Simulation summary

Q: What does DFT (LDA) give for Ag2NiSn (1 0 0) [#129] (slab thickness = 8.4 Å)?
A: The density of states N(E) averaged over approximately E_F ± 0.2 eV is 0.450 states/eV per atom.

Q: What does DFT-PBEsol give for the point defect Pb_{Al} (site 2 of 2) in InGaAl2O6 [#146] (sublattice concentration 1/8)?
A: The calculated maximum gap around the Fermi energy is 1.407 eV and the calculated energy of the lowest unoccupied state relative to the highest occupied state is 0.000 eV.

Task: estimate the DFT-HSE06 result for 2H-CuGaO2 (11-20) (slab thickness = 7.6 Å).
Answer: calculated E_g^dir 2.017 eV
Measurements on CuGaO2 (Pna21) find an optical gap of 1.47 eV (at an unstated temperature, by diffuse reflectance, on a powder).

Q: What does PBE+U give for the point defect v_{Ti}^0 (6-fold site) in BaSrTi2O6 [#99] (supercell of 40 atoms) (remark: doubtful: the moment doesn't fit the electron count, so bands are partly filled on this k-mesh)?
A: The net spin magnetization integrated over the cell is 2.623 μ_B and the highest spin magnetic moment among all atomic sites is 0.404 μ_B.

Q: What does MACE-MPA-0 (machine-learned potential) give for a sheet of BN [P-6m2] (1 layer) (remark: doubtful: it includes the strain energy of another functional's geometry)?
A: The heat of formation is -1.28 eV/atom.

Task: estimate the DFT-r2SCAN result for B20 CrSi (0 0 1) (slab thickness = 6.8 Å) (remark: doubtful).
Answer: WF 4.41 eV
In the lab, CrSi (P213) shows a work function of 3.47 eV (298 K).

Task: estimate the DFT-PBEsol result for ZrTi5N6 (1 0 0) [#12] (slab thickness = 12.8 Å).
Answer: mean nearest-neighbour (NN) spacing 2.075 Å, geometric slab thickness excluding atomic radii 10.88 Å and separation of the closest pair of atoms 2.009 Å

Q: What does DFT-PBE give for ScAuGe (1 0 0) [#129] (slab thickness = 11.9 Å)?
A: The mean nearest-neighbour (NN) spacing is 2.735 Å, the geometric slab thickness excluding atomic radii is 9.750 Å and the separation of the closest pair of atoms is 2.648 Å.

Q: What does PBE+D3(BJ) give for a two-dimensional structure of HfSnS2Se2 [#6] (layer count 1) (remark: doubtful)?
A: The WF is 5.80 eV.

Task: estimate the DFT-PBEsol result for the (110) surface of MnRh [Pm-3m] (8.5 Å film).
Answer: γ_surf 2.23 J m-2

Task: estimate the PET-OMAD-S+D3(BJ) (machine-learned potential) result for Sn2GeSe6 [#148].
Answer: elastic stiffness constant C44 13.19 GPa and Poisson's ratio (Voigt–Reuss–Hill average) 0.334

Q: What does rSCAN give for a sheet of YCl3 [C2/m] (2 layers)?
A: The CBM depth below vacuum is 3.39 eV.

Q: What does TPSS give for Ge2Si3 (1 1 0) [#12] (H-capped slab of thickness 7.7 Å)?
A: The calculated band gap is 1.54 eV.

Q: What does DFT-PBEsol give for Co2Ni2AsP3 [#25]?
A: The average distance from P to its 6 nearest neighbors is 2.305 Å.

Task: estimate the r²SCAN+D3(BJ) result for Cd4SeTe3 (0 1 0) [#8] (slab thickness = 9.2 Å) (remark: doubtful: it includes the strain energy of another functional's geometry).
Answer: γ_surf 0.33 J m-2

Q: What does r²SCAN+rVV10 give for IrPd2Ni3Si3 [#38]?
A: The calculated band gap is 0.00 eV.

Task: estimate the HSE06@PBE result for hexagonal La2O3 (0001) [#164] (slab thickness = 18.1 Å).
Answer: CBM depth below vacuum 0.92 eV
Measurements on La2O3 (P-3m1) find an electron affinity of 1.9 eV.

Task: estimate the DFT-PBEsol result for a two-dimensional structure of TaSn3Se8.
Answer: WF 5.55 eV

Task: estimate the HSE06@PBE result for a two-dimensional structure of BiAsSe2Te [#160] (layer count 1) (remark: doubtful).
Answer: ionization potential 6.01 eV

Task: estimate the r²SCAN+rVV10 result for KRbAu2 (1 1 0) [#225] (slab thickness = 8.7 Å).
Answer: ionization potential 3.81 eV

Q: What does PET-MAD-S 1.6 (machine-learned potential) give for Ta2AsP [#44] (remark: without LO-TO splitting)?
A: The highest Γ-point phonon frequency is 372 1/cm.

Q: What does DFT-r2SCAN give for PdAu3 (1 0 0) [#139] (slab thickness = 8.1 Å)?
A: The density of states N(E) averaged over approximately E_F ± 0.2 eV is 0.314 states/eV per atom.

Q: What does rev-vdW-DF2 give for the point defect Ta_{W} in WPtS3Te [#156] (sublattice concentration 1/4)?
A: The density of states N(E) averaged over approximately E_F ± 0.4 eV is 0.554 states/eV per atom.

Q: What does rev-vdW-DF2 give for a neutral Cr-on-Ta antisite in CrTaS4 [P-6m2] (24-atom cell, from the pure elements)?
A: The formation energy is 0.93 eV.

Task: estimate the DFT-PBE result for Ag2Cd (0 0 1) [#71] (slab thickness = 4.5 Å).
Answer: density of states N(E) averaged over approximately E_F ± 0.2 eV 0.326 states/eV per atom

Q: What does DFT-r2SCAN give for the point defect v_{Ag}^0 in Ag [#225] (supercell of 27 atoms) (remark: doubtful)?
A: The density of states N(E) averaged over approximately E_F ± 0.4 eV is 0.255 states/eV per atom.

Q: What does DFT-PBEsol give for the point defect v_{Ga}^0 in CuAu-ordered GaAlN2 [#115] (supercell of 32 atoms)?
A: The mean outward NN displacement Δr around the defect is 0.171 Å and the largest displacement magnitude among host-lattice atoms is 0.171 Å.

Task: estimate the PBE+D3(BJ) result for the point defect Ga_{Mg} in H4MgZnO4 [#12] (sublattice concentration 1/4).
Answer: lattice constant a 10.90 Å, b 3.205 Å, c 5.585 Å, average of the 6 shortest interatomic distances from the doping site 2.059 Å and ΔV/V (per-atom volumes) 4.204 %

Q: What does LAK give for Sc2NbVAl4Sb4 [#21]?
A: The density of states N(E) averaged over approximately E_F ± 0.4 eV is 0.466 states/eV per atom.

Task: estimate the PET-OMat-S (machine-learned potential) result for a two-dimensional structure of Sn3TeSSe4.
Answer: enthalpy of mixing from the two-dimensional end members Sn3S2Se4 and Sn3Te2Se4 of the same structure type 12.26 meV/atom

Q: What does DFT-r2SCAN give for SnWO5 [Pmc21] (remark: doubtful)?
A: The direction-averaged hole mass m_h (harmonic mean) is 2.490 m_e.

Q: What does DFT-PBEsol give for the point defect Ta_{Hf} in HfVO4 [#65] (sublattice concentration 1/4) (remark: doubtful)?
A: The density of states N(E) averaged over approximately E_F ± 0.4 eV is 0.462 states/eV per atom and the degree of spin polarisation around E_F is 99.72 %.